DFT results

formula & symmetry & system & experiment & theory & remark & result \\
\hline
antifluorite Rh₂P & - & - & - & vdW-DF-cx & - & elastic constant C44 52.07 GPa; Poisson's ratio (Voigt–Reuss–Hill average) 0.335; polycrystalline longitudinal elastic wave velocity vl 6.189 km s⁻¹; transverse elastic wave velocity in the polycrystal 3.085 km s⁻¹; θD^el 427.5 K \\
ordered HgS₀.₆Se₀.₄ & R3m & - & - & Stillinger-Weber (force field) & - & elastic constant C44 19.63 GPa; Poisson's ratio (Voigt–Reuss–Hill average) 0.341; polycrystalline longitudinal elastic wave velocity vl 3.370 km s⁻¹; transverse elastic wave velocity in the polycrystal 1.657 km s⁻¹; θD^el 186.3 K \\
CdZn₂Se₃ & P3m1 & - & - & PET-OMAD-S (machine-learned potential) & - & elastic constant C44 19.35 GPa; Poisson's ratio (Voigt–Reuss–Hill average) 0.327; polycrystalline longitudinal elastic wave velocity vl 3.982 km s⁻¹; transverse elastic wave velocity in the polycrystal 2.021 km s⁻¹; θD^el 233.1 K \\
ordered Na₁.₅Li₁.₅Bi & P3m1 & - & - & PET-MAD-S 1.6 (machine-learned potential) & - & elastic constant C44 9.03 GPa \\
trigonal Te & P3121 & - & C44 31.2 GPa (trigonal, single crystal), Poisson's ratio 0.33 (hexagonal), longitudinal speed of sound 2610 m/s, transverse speed of sound 1.41 km/s (polycrystal, 98% dense, ultrasonic pulse-echo), Debye temperature 153.15 K & DFT (PBE) & doubtful & elastic constant C44 33.43 GPa; Poisson's ratio (Voigt–Reuss–Hill average) 0.212; polycrystalline longitudinal elastic wave velocity vl 2.744 km s⁻¹; transverse elastic wave velocity in the polycrystal 1.659 km s⁻¹; θD^el 167.8 K \\
Mg5S3Se2 & R3m & - & - & MACE-MPA-0 (machine-learned potential) & - & elastic constant C44 16.59 GPa; Poisson's ratio (Voigt–Reuss–Hill average) 0.341; polycrystalline longitudinal elastic wave velocity vl 5.516 km s⁻¹; transverse elastic wave velocity in the polycrystal 2.713 km s⁻¹; θD^el 311.0 K \\
ScVCu2 & P4/mmm & - & - & SevenNet-l3i5 (machine-learned potential) & - & elastic constant C44 61.15 GPa; Poisson's ratio (Voigt–Reuss–Hill average) 0.353 \\
wurtzite GaSb & - & - & GaSb (F-43m): longitudinal speed of sound 4.26 km/s (298 K), transverse speed of sound 2.52 km/s, Debye temperature 265 K; GaSb (sphalerite, F-43m): Poisson's ratio 0.3, Knoop hardness 4.48 GPa (varies by 0.27 GPa with indenter orientation) & DFT (PBE) & - & elastic constant C44 23.11 GPa; Poisson's ratio (Voigt–Reuss–Hill average) 0.243; Vickers hardness predicted by an empirical model 4.252 GPa; polycrystalline longitudinal elastic wave velocity vl 3.956 km s⁻¹; transverse elastic wave velocity in the polycrystal 2.304 km s⁻¹; θD^el 245.0 K \\
Ta₂B & P-3m1 & - & - & DFT (PBEsol) & - & elastic constant C44 12.80 GPa; Drude plasma energy ħω_p averaged over directions 5.010 eV; intraband plasma frequency ωp (E ∥ ab) 5.355 eV; c-axis Drude plasma frequency 4.238 eV; direction-averaged ρλ 8.787 10⁻¹⁶ Ω m²; ρ0λ within the basal plane 7.799 10⁻¹⁶ Ω m² \\
ZnGeN₂ & P3m1 & - & - & DFT (PBEsol) & - & elastic constant C44 66.39 GPa; Poisson's ratio (Voigt–Reuss–Hill average) 0.286; polycrystalline longitudinal elastic wave velocity vl 6.691 km s⁻¹; transverse elastic wave velocity in the polycrystal 3.660 km s⁻¹; θD^el 537.9 K \\
TiMoCN & R3m & - & - & SevenNet-0 (machine-learned potential) & - & elastic constant C44 69.83 GPa; Poisson's ratio (Voigt–Reuss–Hill average) 0.396; polycrystalline longitudinal elastic wave velocity vl 6.925 km s⁻¹; transverse elastic wave velocity in the polycrystal 2.878 km s⁻¹; θD^el 449.8 K \\
simple cubic Bi & - & - & Bi (α-As type, R-3m): Poisson's ratio 0.33 & r2SCAN meta-GGA & - & elastic constant C44 7.74 GPa; Poisson's ratio (Voigt–Reuss–Hill average) 0.324 \\
HfMoC & P3m1 & - & - & PET-OMat-S (machine-learned potential) & - & elastic constant C44 66.76 GPa; Poisson's ratio (Voigt–Reuss–Hill average) 0.317; polycrystalline longitudinal elastic wave velocity vl 5.249 km s⁻¹; transverse elastic wave velocity in the polycrystal 2.719 km s⁻¹; θD^el 374.4 K \\
WSe₃ & P6/mmm & - & - & PET-OMAD-S (machine-learned potential) & - & elastic constant C44 9.94 GPa; Poisson's ratio (Voigt–Reuss–Hill average) 0.310; polycrystalline longitudinal elastic wave velocity vl 4.237 km s⁻¹; transverse elastic wave velocity in the polycrystal 2.224 km s⁻¹; θD^el 234.6 K \\
TaSiC₂ & P3m1 & - & - & MACE-MPA-0 (machine-learned potential) & - & elastic constant C44 41.49 GPa \\
MgZnNF & P3m1 & - & - & DFT (PBE) & - & elastic constant C44 39.79 GPa; Poisson's ratio (Voigt–Reuss–Hill average) 0.338; polycrystalline longitudinal elastic wave velocity vl 5.830 km s⁻¹; transverse elastic wave velocity in the polycrystal 2.884 km s⁻¹; θD^el 396.9 K \\
Ge₃C & P3m1 & - & - & GFN1-xTB (tight binding) & - & elastic constant C44 36.59 GPa \\
HgSnBi₂ & R3m & - & - & PET-MAD-S 1.6 (machine-learned potential) & - & elastic constant C44 5.69 GPa; Poisson's ratio (Voigt–Reuss–Hill average) 0.392; polycrystalline longitudinal elastic wave velocity vl 2.478 km s⁻¹; transverse elastic wave velocity in the polycrystal 1.043 km s⁻¹; θD^el 104.0 K \\
FePtCo₆ & P4/mmm & - & - & EAM (force field) & - & elastic constant C44 99.42 GPa \\
AlNiCu & P3m1 & - & - & SevenNet-0 (machine-learned potential) & - & elastic constant C44 54.21 GPa; Poisson's ratio (Voigt–Reuss–Hill average) 0.364; polycrystalline longitudinal elastic wave velocity vl 5.569 km s⁻¹; transverse elastic wave velocity in the polycrystal 2.577 km s⁻¹; θD^el 372.3 K \\
ordered Ta₀.₅Nb₀.₅Te₄ & P422 & - & - & PET-MAD-S 1.6 (machine-learned potential) & - & elastic constant C44 11.28 GPa \\
AgAlPt₃O₈ & R3m & - & - & MACE-MPA-0+D3(BJ) (machine-learned potential) & - & elastic constant C44 4.64 GPa; Poisson's ratio (Voigt–Reuss–Hill average) 0.426 \\
AlBNSb & P-6m2 & - & - & PBE+D3(BJ) & - & elastic constant C44 4.68 GPa; Poisson's ratio (Voigt–Reuss–Hill average) 0.304 \\
AlBNP & P3m1 & at the lattice parameters of AlBNAs & - & SevenNet-0 (machine-learned potential) & - & elastic constant C44 39.85 GPa; Poisson's ratio (Voigt–Reuss–Hill average) 0.297; polycrystalline longitudinal elastic wave velocity vl 7.607 km s⁻¹; transverse elastic wave velocity in the polycrystal 4.087 km s⁻¹; θD^el 583.7 K \\